{"compound": "In5Sc3N8", "space_group": "P-4", "method": "PBEsol", "average volume per atom [Å³ per atom]": 15.0}
{"compound": "elemental gallium-II", "space_group": "I-43d", "method": "PET-OMat-S (machine-learned potential)", "average volume per atom [Å³ per atom]": 19.0, "measured": "Ga (Cmcm): volume = 18.68 Å³/atom (257 K, diffraction)"}
{"compound": "ordered Ta0.5Nb0.5Cr2", "space_group": "F-43m", "system": "(001)-plane biaxial strain: +1%", "method": "PBEsol", "average volume per atom [Å³ per atom]": 13.5}
{"compound": "Ba2CaOsO6", "space_group": "Fm-3m", "system": "at 3 GPa", "method": "MACE-MPA-0 (machine-learned potential)", "average volume per atom [Å³ per atom]": 14.8, "measured": "Ba2CaOsO6 (Fm-3m) at ambient pressure: volume = 14.60 Å³/atom (diffraction)"}
{"compound": "BiI", "space_group": "P63/mmc", "method": "r2SCAN+D3(BJ)", "average volume per atom [Å³ per atom]": 46.4, "measured": "BiI (C2/m): volume = 39.78 Å³/atom (diffraction)"}
{"compound": "magnesium silicon nitride (MgSiN2)", "space_group": "P3m1", "system": "(0001)-plane biaxial strain: +0.5%", "method": "SevenNet-l3i5 (machine-learned potential)", "average volume per atom [Å³ per atom]": 11.3}
{"compound": "In4AsSb3", "space_group": "Amm2", "method": "PBE+D3(BJ)", "average volume per atom [Å³ per atom]": 33.7}
{"compound": "In2NAs", "space_group": "P-4m2", "method": "LAK", "average volume per atom [Å³ per atom]": 22.3}
{"compound": "ordered Sn0.125Si0.875C", "space_group": "Pm", "system": "(001)-plane biaxial strain: +0.75%", "method": "PET-OMAD-S (machine-learned potential)", "average volume per atom [Å³ per atom]": 11.1}
{"compound": "rock-salt aluminium nitride", "system": "(111)-plane biaxial strain: +2%", "method": "MEAM (force field)", "average volume per atom [Å³ per atom]": 8.9, "measured": "unstrained AlN (P63mc): volume = 10.43 Å³/atom (diffraction)"}
{"compound": "Tm12La3Co2Cu", "space_group": "P-62m", "method": "PBE", "average volume per atom [Å³ per atom]": 28.1}
{"compound": "Hf3VFe2Si6", "space_group": "Immm", "method": "PBE", "average volume per atom [Å³ per atom]": 14.5}